Ag2MoO4 in Fd-3m by MS2 (remark: without LO-TO splitting) -> highest zone-center phonon frequency 853 cm⁻¹ [measured: highest zone-centre phonon = 873 cm⁻¹ (powder, micro-Raman)]
Sc3CrO6 in R-3 by r²SCANh (remark: without LO-TO splitting) -> highest zone-center phonon frequency 711 cm⁻¹
skutterudite CoAs₃ in Im3̄ by PET-OMAD, harmonic, on a structure that the potential relaxed and DFT didn't (remark: without LO-TO splitting) -> highest zone-center phonon frequency 321 cm⁻¹
wurtzite AlN by revPBE (remark: without LO-TO splitting) -> highest zone-center phonon frequency 697 cm⁻¹ [measured: AlN (F-43m): highest zone-centre phonon = 646 cm⁻¹ (film, infrared spectroscopic ellipsometry)]
K2CrO4 in Pnma by r²SCANh (remark: without LO-TO splitting) -> highest zone-center phonon frequency 995 cm⁻¹
Mn3 O4 in I4₁/amd by r²SCANh (remark: without LO-TO splitting) -> highest zone-center phonon frequency 664 cm⁻¹ [measured: highest zone-centre phonon = 660 cm⁻¹ (tetragonal spinel, single crystal, 300 K, Raman scattering)]
cubic GaSb by PET-OMAD, harmonic, on a structure that the potential relaxed and DFT didn't (remark: without LO-TO splitting) -> highest zone-center phonon frequency 214 cm⁻¹ [measured: highest zone-centre phonon = 225.6 cm⁻¹ (zinc blende, Raman scattering)]
rock-salt RbCl in Fm3̄m by r²SCAN+rVV10 (remark: without LO-TO splitting) -> highest zone-center phonon frequency 127 cm⁻¹ [measured: RbCl (Fm-3m): highest zone-centre phonon = 118 cm⁻¹ (film, far-infrared transmission)]
tetragonal SrMoO₄ by r²SCANh (remark: without LO-TO splitting) -> highest zone-center phonon frequency 922 cm⁻¹ [measured: highest zone-centre phonon = 887 cm⁻¹ (powder, Raman)]
M-type hexaferrite BaFe₁₂O₁₉ by r²SCAN+rVV10 (remark: without LO-TO splitting) -> highest zone-center phonon frequency 696 cm⁻¹ [measured: BaFe12O19 (M-type hexaferrite (magnetoplumbite), P63/mmc): highest zone-centre phonon = 720 cm⁻¹ (film, Raman scattering)]
β-Cs₂SO₄ by vdW-DF-cx (remark: without LO-TO splitting) -> highest zone-center phonon frequency 1093 cm⁻¹
Bi1 Cu3 S3 in P2₁2₁2₁ by PBE (remark: without LO-TO splitting) -> highest zone-center phonon frequency 327 cm⁻¹ [measured: Bi1 Cu3 S3 (P212121): highest zone-centre phonon = 331 cm⁻¹ (film, Raman)]
beta-GaN by vdW-DF3-opt2 (remark: without LO-TO splitting) -> highest zone-center phonon frequency 529 cm⁻¹ [measured: highest zone-centre phonon = 552 cm⁻¹]
Ti₂AlC MAX phase by HSEsol (remark: without LO-TO splitting) -> highest zone-center phonon frequency 686 cm⁻¹
zinc-blende ZnS by r²SCAN+rVV10 (remark: without LO-TO splitting) -> highest zone-center phonon frequency 279 cm⁻¹ [measured: highest zone-centre phonon = 277.5 cm⁻¹ (16 K, Raman scattering)]
spinel ZnFe₂O₄ in Fd3̄m by PBEsol, harmonic, on the crystal relaxed again in that (remark: without LO-TO splitting) -> highest zone-center phonon frequency 628 cm⁻¹ [measured: highest zone-centre phonon = 647 cm⁻¹ (spinel, 300 K, Raman spectroscopy)]